Simulation summary

Compound; Space group; Method; Volume [Å³ per atom]; expt.
CuMgBe2AlO5; R3m; r2SCAN meta-GGA; 9; -
K2Au2TiTe4; P4_2/mcm; r²SCAN+rVV10; 31; -
Ga4AlN5; P-4m2; r2SCAN meta-GGA; 11; -
Na2HSiTe3O12F; Cm; HSEsol; 12; -
Ti5N6; C2/m; r2SCAN meta-GGA; 10; -
Li2YSiN3; P-1; r2SCAN meta-GGA; 12; -
Cu3PS4; I-42m; r2SCAN meta-GGA; 17; Cu3PS4 (Pmn21): volume = 17.52 Å³/atom (diffraction)
hexagonal α-Al2S3; -; HSEsol; 21; -
SrTa2O6; Fm-3m; HSE06 hybrid DFT; 14; SrTa2O6 (Pnma): volume = 13.12 Å³/atom (diffraction)
Ta3W2Sb2; I4/mmm; r2SCAN meta-GGA; 20; -
MoFeAs2; P2_1/m; r2SCAN meta-GGA; 16; -
Ba2AgPb2AsTe3; P-6m2; r²SCAN+rVV10; 34; -